Computed values

Compound & Symmetry & Case & experiment & Method & Remark & Result \\
\hline
Sr2TiMnO6 & P4/mmm & +0.8% biaxial strain in the (001) plane & - & GGA-PBEsol & not the ground state & lattice constant a 3.888 Å; c-axis lattice parameter 7.618 Å; ρ_calc 5.394 g/cm3; mean nearest-neighbour distance 2.068 Å; d_min(O–first shell) 1.862 Å; longest O–neighbour distance in the first coordination sphere 1.947 Å \\
Na3Cr3GeO8 & P2/m & - & - & GGA-PBEsol & - & lattice constant a 5.013 Å; unit-cell parameter b 5.893 Å; c-axis lattice parameter 5.697 Å; ρ_calc 4.414 g/cm3; mean nearest-neighbour distance 2.028 Å; β (conventional cell) 108.0 deg \\
GaAlSb2 & P3m1 & - & - & GGA-PBEsol & - & lattice constant a 4.329 Å; c-axis lattice parameter 7.131 Å; ρ_calc 4.881 g/cm3; mean nearest-neighbour distance 2.655 Å; d_min(Ga–first shell) 2.654 Å; longest Ga–neighbour distance in the first coordination sphere 2.656 Å \\
monoclinic tungsten diphosphide & - & [100] axis strained uniaxially by -0.75% & WP2 (alpha, monoclinic OsGe2-type, C2/m): a = 8.49, b = 3.162, c = 7.456 Å (single crystal, single-crystal X-ray diffraction, on the paper's own axes); unstrained WP2 (α, C2/m): density 9.3 g/cm³ & GGA-PBEsol & - & lattice constant a 8.398 Å; unit-cell parameter b 3.153 Å; c-axis lattice parameter 7.457 Å; ρ_calc 9.458 g/cm3; mean nearest-neighbour distance 2.373 Å; d_min(P–first shell) 2.179 Å \\
TiWO5 & Pmn21 & at 6 GPa & - & GGA-PBEsol & - & lattice constant a 3.763 Å; unit-cell parameter b 3.801 Å; c-axis lattice parameter 12.39 Å; ρ_calc 5.841 g/cm3; mean nearest-neighbour distance 1.809 Å; mean bond length between the Ti site and its 5 nearest neighbours 1.929 Å \\
CdZn4Te5 & I-4m2 & - & - & GGA-PBEsol & - & lattice constant a 4.344 Å; c-axis lattice parameter 30.87 Å; ρ_calc 5.769 g/cm3; mean nearest-neighbour distance 2.650 Å; d_min(Te–first shell) 2.631 Å; longest Te–neighbour distance in the first coordination sphere 2.786 Å \\
ordered Sn₀.₅Ge₁.₅Pb & I-4m2 & +1.5% (001) biaxial strain & - & GGA-PBE & - & lattice constant a 4.565 Å; c-axis lattice parameter 18.86 Å; ρ_calc 6.348 g/cm3; mean nearest-neighbour distance 2.761 Å; d_min(Pb–first shell) 2.788 Å; longest Pb–neighbour distance in the first coordination sphere 2.793 Å \\
CaCu3Ti4O12 & Im-3 & - & a = 7.392 Å (A-site ordered cubic perovskite, powder XRD with internal Si standard) & GGA-PBEsol & - & lattice constant a 7.371 Å; ρ_calc 5.094 g/cm3; mean nearest-neighbour distance 1.983 Å; d_min(Ca–first shell) 2.585 Å; longest Ca–neighbour distance in the first coordination sphere 2.585 Å \\
ordered HgS₀.₂₅Se₀.₇₅ & P3m1 & -2.4% (0001) biaxial strain & - & r²SCAN & - & lattice constant a 4.228 Å; c-axis lattice parameter 14.50 Å; ρ_calc 7.923 g/cm3; mean nearest-neighbour distance 2.616 Å; d_min(Hg–first shell) 2.546 Å; longest Hg–neighbour distance in the first coordination sphere 2.667 Å \\
Ga3P2As & P3m1 & - & - & GGA-PBEsol & - & lattice constant a 3.896 Å; c-axis lattice parameter 9.543 Å; ρ_calc 4.580 g/cm3; mean nearest-neighbour distance 2.367 Å; d_min(Ga–first shell) 2.351 Å; longest Ga–neighbour distance in the first coordination sphere 2.445 Å \\
Sn4Se3S5 & Cm & - & - & PBE+D3(BJ) & - & lattice constant a 12.92 Å; unit-cell parameter b 7.466 Å; c-axis lattice parameter 5.901 Å; ρ_calc 5.089 g/cm3; mean nearest-neighbour distance 2.623 Å; β (conventional cell) 90.35 deg \\
Al₂NiCo & P4/mmm & - & - & GGA-PBE & - & lattice constant a 4.061 Å; c-axis lattice parameter 2.888 Å; ρ_calc 5.982 g/cm3; mean nearest-neighbour distance 2.492 Å; d_min(Co–first shell) 2.492 Å; longest Co–neighbour distance in the first coordination sphere 2.492 Å \\
Sn₄Ni₈La₃ & P6₃mc & - & - & GGA-PBE & - & lattice constant a 9.044 Å; c-axis lattice parameter 7.692 Å \\
ordered AlP₀.₈Sb₀.₂ & I-4 & - & - & GGA-PBEsol & - & lattice constant a 8.849 Å; c-axis lattice parameter 5.607 Å; ρ_calc 2.879 g/cm3; mean nearest-neighbour distance 2.398 Å \\
CuInO & C2/c & under an applied pressure of 8 GPa & - & r²SCAN & - & lattice constant a 6.618 Å; unit-cell parameter b 5.756 Å; c-axis lattice parameter 10.66 Å; ρ_calc 6.859 g/cm3; mean nearest-neighbour distance 1.978 Å; d_min(In–first shell) 2.249 Å \\
ordered Hf₀.₄Ti₀.₆C & R-3m & +0.5% (0001) biaxial strain & - & GGA-PBE & - & lattice constant a 3.182 Å; c-axis lattice parameter 38.44 Å; ρ_calc 8.284 g/cm3; mean nearest-neighbour distance 2.233 Å; d_min(C–first shell) 2.208 Å; longest C–neighbour distance in the first coordination sphere 2.288 Å \\
Si2O3H2 & R-3 & - & a = 9.131, c = 15.357 Å (diffraction), density 1.88 g/cm³ (293 K) & r²SCAN+D3(BJ) & - & lattice constant a 8.862 Å; c-axis lattice parameter 14.76 Å; ρ_calc 2.109 g/cm3; mean nearest-neighbour distance 1.526 Å; d_min(Si–first shell) 1.452 Å; longest Si–neighbour distance in the first coordination sphere 1.624 Å \\
hexagonal perovskite cesium magnesium trichloride & - & +1% (0001) biaxial strain & unstrained CsMgCl3 (P63/mmc): a = 7.26, c = 6.18 Å (single crystal, single-crystal X-ray diffraction); unstrained CsMgCl3 (hexagonal, CsNiCl3 type, P63/mmc): density 3.09 g/cm³ (single crystal, X-ray density) & GGA-PBE & - & lattice constant a 7.522 Å; c-axis lattice parameter 6.250 Å; ρ_calc 2.859 g/cm3; mean nearest-neighbour distance 2.769 Å; d_min(Cs–first shell) 3.766 Å; longest Cs–neighbour distance in the first coordination sphere 3.919 Å \\
HgSnSeTe & Pmm2 & - & - & r²SCAN & - & lattice constant a 4.431 Å; unit-cell parameter b 5.770 Å; c-axis lattice parameter 4.561 Å; ρ_calc 7.489 g/cm3; mean nearest-neighbour distance 2.839 Å; d_min(Sn–first shell) 2.885 Å \\
Cr₂O₃ (chromium(III) oxide) & R-3c & - & a = 4.95, c = 13.66 Å (corundum (Al2O3 type)), density 5.22 g/cm³ (hexagonal, 298 K) & GGA-PBE & - & lattice constant a 4.944 Å; c-axis lattice parameter 13.81 Å; ρ_calc 5.178 g/cm3; mean nearest-neighbour distance 1.969 Å; d_min(O–first shell) 1.969 Å; longest O–neighbour distance in the first coordination sphere 2.026 Å \\
V₂Cd₂CaO₇ & Cmc2₁ & - & - & PBE+U & - & lattice constant a 19.10 Å; unit-cell parameter b 5.442 Å; c-axis lattice parameter 5.500 Å \\
Sn₈Pd₃Au₅ & P-3m1 & -1.5% (0001) biaxial strain & - & r²SCAN & - & lattice constant a 4.156 Å; c-axis lattice parameter 22.93 Å; ρ_calc 10.91 g/cm3; mean nearest-neighbour distance 2.777 Å; d_min(Au–first shell) 2.815 Å; longest Au–neighbour distance in the first coordination sphere 2.954 Å \\
ordered W₀.₂₅Mo₀.₇₅Te₂ & Pmm2 & +1% (010) biaxial strain & - & rVV10 & - & lattice constant a 3.634 Å; unit-cell parameter b 14.15 Å; c-axis lattice parameter 6.296 Å; ρ_calc 7.655 g/cm3; mean nearest-neighbour distance 2.772 Å; d_min(Mo–first shell) 2.772 Å \\
InSc₂N₃ & C2/m & +1.6% (001) biaxial strain & - & GGA-PBE & - & lattice constant a 17.03 Å; unit-cell parameter b 3.292 Å; c-axis lattice parameter 5.574 Å; ρ_calc 5.581 g/cm3; mean nearest-neighbour distance 2.247 Å; d_min(In–first shell) 2.295 Å \\
WVSe4 & Cmmm & - & - & GGA-PBE & - & lattice constant a 8.608 Å; unit-cell parameter b 8.762 Å; c-axis lattice parameter 3.394 Å; ρ_calc 7.145 g/cm3; mean nearest-neighbour distance 2.483 Å \\
wurtzite GaN & P63mc & +1% uniaxial strain along [11-20] & unstrained GaN (P63mc): density 6.1 g/cm³ (298 K); unstrained GaN (hexagonal, P63mc): a = 3.18, c = 5.17 Å (300 K) & GGA-PBEsol & - & lattice constant a 3.183 Å; c-axis lattice parameter 5.177 Å; ρ_calc 6.083 g/cm3; mean nearest-neighbour distance 1.947 Å; d_min(N–first shell) 1.947 Å; longest N–neighbour distance in the first coordination sphere 1.954 Å \\
Se (selenium) & P3₁21 & - & a = 4.36, c = 4.96 Å (γ), density 4.82 g/cm³ (hexagonal-rhombohedral (grey, metallic)) & PBE+D3(BJ) & - & lattice constant a 4.040 Å; c-axis lattice parameter 5.135 Å; ρ_calc 5.420 g/cm3; mean nearest-neighbour distance 2.445 Å; shortest interatomic distance involving Se 2.445 Å \\
SnMg₇ & P-6m2 & - & - & GGA-PBEsol & doubtful: the k-mesh, or the interpolation on it, may be too coarse & lattice constant a 6.266 Å; c-axis lattice parameter 5.288 Å \\
Al₂SbBi & Pm & - & - & GGA-PBEsol & - & lattice constant a 7.658 Å; unit-cell parameter b 4.428 Å; c-axis lattice parameter 10.83 Å; ρ_calc 5.220 g/cm3; mean nearest-neighbour distance 2.697 Å \\
NaLiTa2O6 & R3 & - & - & GGA-PBE & - & lattice constant a 5.398 Å; c-axis lattice parameter 13.89 Å; ρ_calc 6.931 g/cm3; mean nearest-neighbour distance 2.001 Å \\
GaIn₅N₄As₂ & P31m & - & - & GGA-PBEsol & - & lattice constant a 6.485 Å; c-axis lattice parameter 6.014 Å; ρ_calc 6.442 g/cm3; mean nearest-neighbour distance 2.185 Å \\
Mo₂V₂O₁₁ & R-3m & - & - & PBE+D3(BJ) & - & lattice constant a 5.429 Å; c-axis lattice parameter 24.84 Å; ρ_calc 3.691 g/cm3; mean nearest-neighbour distance 1.774 Å; d_min(V–first shell) 1.805 Å; longest V–neighbour distance in the first coordination sphere 1.928 Å \\